RbAlSb₂ [#113] by DFT-HSE06 -> calculated smallest valence-to-conduction band separation at the same k-point 1.97 eV
Ba2CdAs2 [Cmc21] by DFT-HSE06 -> volume 32.8 A^3/atom [measured: volume = 32.18 Å³/atom (150 K, diffraction)]
RbMgAs [#198] by DFT-r2SCAN -> E_f -0.66 eV per atom
quartz-type GeO₂ by DFT-HSE06 -> calculated smallest valence-to-conduction band separation at the same k-point 5.58 eV, D_calc 4.11 g/cm^3, formation energy with respect to competing phases 11 meV atom⁻¹ [measured: band gap = 6.6 eV (hexagonal, quartz type), density = 4.228 g/cm³ (hexagonal, α-quartz type)]
Na₅AgPdF₈ [#71] by DFT-r2SCAN -> magnetic moment 0.00 μB/atom
monoclinic Li₃InCl₆ [#12] by DFT-HSE06 -> calculated bandgap energy 4.89 eV
LiSbO₃ [#15] by DFT-HSE06 -> calculated smallest valence-to-conduction band separation at the same k-point 4.88 eV
Tl₃TaO₄ [#4] by DFT-HSE06 -> E_f -1.62 eV per atom
Th₂Fe₂Co₁₅ [#166] by DFT-r2SCAN -> E_f -0.07 eV per atom
CsTi3Bi5 [P6/mmm] by r²SCAN+rVV10 -> volume 30.2 A^3/atom
NaIrGe₄ [#140] by DFT-r2SCAN -> magnetic moment 0.00 μB/atom
MgTiPd2 [Fm-3m] by DFT-PBE -> volume 16.0 A^3/atom